Calculated properties

| Formula | Space group | System | Method | Formation energy [eV/atom] | lab value |
|---|---|---|---|---|---|
| NbO7Sm3 | #14 | - | r²SCAN | -3.53 | - |
| LaCoO3 | R-3c | - | HSE06 | -2.44 | formation enthalpy = -1232 kJ/mol (powder, 298.15 K, acid solution calorimetry) |
| NORe3 | #186 | - | r²SCAN | -0.42 | - |
| AuCl | #141 | - | r²SCAN | -0.32 | formation enthalpy = -36.4 kJ/mol, or -0.189 eV/atom (298 K) |
| Sc2Te3 | #71 | - | HSE06+D3 | -1.41 | - |
| Pt4S3Se | #111 | - | r²SCAN | -0.49 | - |
| Be5Cu2Ni5Zn2 | #99 | - | r²SCAN | -0.34 | - |
| Bi3I6Te2Tl | #5 | - | optB86b-vdW | -0.40 | - |
| IrRhS2Sb2 | #4 | - | r²SCAN | -0.63 | - |
| FOPbSb3Se4 | #12 | - | HSE06+D3 | -0.77 | - |
| O3Tl2V | #11 | - | r²SCAN+U | -1.67 | - |
| Sm9Ga4 | I4/m | - | r²SCAN | -0.47 | - |
| Ge3STe5 | #9 | - | r²SCAN | -0.09 | - |
| Hf2Zr2Os2PdPtSb4 | R3m | - | r²SCAN | -0.83 | - |
| Cs2MgCl4 | Pnma | - | r²SCAN | -2.26 | - |
| maricite NaNiO4P | - | - | r²SCAN+U | -2.20 | - |
| B2C8Sr | #52 | - | HSE06 | -0.14 | - |
| HfNb2Cu | C2/m | no spin | r²SCAN | -0.06 | - |
| ScAlSe3 | R3m | - | HSE06 | -1.45 | - |
| Hf6BC5 | C2/m | - | r²SCAN | -0.97 | - |
| NbO4Ta | #12 | - | r²SCAN | -2.83 | - |
| PbGeTe2 | R3m | - | r²SCAN+rVV10 | -0.23 | - |
| Sc2Hf5O13 | R3 | - | r²SCAN | -3.76 | - |
| W15Te6Se10S14 | P-6 | - | HSE06+D3 | -0.63 | - |
| AgAl2Ni | #225 | - | r²SCAN | -0.25 | - |
| Be2Li2S5Si | #1 | - | HSE06 | -1.13 | - |
| Hg2Zn3S5 | Imm2 | - | r²SCANh | -0.70 | - |
| CuHfSe3Tl | #63 | - | r²SCAN+rVV10 | -0.99 | - |
| AlAsGe2Si2 | #156 | - | r²SCAN | -0.15 | - |
| AsCu3O3 | #220 | - | r²SCAN+U | -0.77 | - |
| Cu2NiO4Ti | #13 | - | r²SCAN+U | -1.75 | - |
| ZnSi2C2 | R-3m | - | r²SCAN | 0.08 | - |